Simulation summary

* rhombohedral NaBe2BO3F2 (R32): DFT-r2SCAN (remark: doubtful: it relaxed to a cell whose proportions differ from the given one's by over 8%) energy of formation -3.00 eV per atom
* Li2BiNbSe6 (P4/m), at 1 GPa: DFT (LDA) theoretical band gap 0.00 eV
* cubic bismuth iodide BiI (Pm-3m): PET-OMAD-S (machine-learned potential) (remark: doubtful: it includes the strain energy of another functional's geometry) energy of formation 0.07 eV per atom [measured: BiI (C2/m): formation enthalpy -13.33 kcal/mol (298 K)]
* zinc-blende AlN, under an applied pressure of 3 GPa: PBEsol0 theoretical smallest direct gap 6.695 eV [measured: AlN (F-43m): smallest direct gap 5.93 eV (film, spectroscopic ellipsometry)]
* monoclinic silver vanadium oxide Ag6V2O7 (P2/c): PBE+U largest spin moment on one atom 0.000 μB
* Si (Ia-3), at 1.5 GPa: DFT-r2SCAN (remark: without LO-TO splitting) top optical phonon 473 cm⁻¹ [measured: Si (Fd-3m) at ambient pressure: highest zone-centre phonon 521 cm⁻¹ (at room temperature, by Raman spectroscopy)]
* orthorhombic yttrium oxide Y2O3 (Pccn): DFT-PBE (remark: doubtful: it includes the strain energy of another functional's geometry) energy relative to the P42/mcm structure -164.5 meV/atom
* Pt3Fe (P4/mmm), +1.6% uniaxial strain along [100]: DFT (LDA) density of states within about 0.4 eV of the Fermi level 1.029 states/eV per atom, largest spin moment on one atom 3.061 μB, energy relative to the unstrained cell 2.582 meV/atom, uniaxial stress, positive in tension 3.805 GPa [measured: unstrained Pt3Fe (phase not stated): ordered moment 3.3 μB (for Fe)]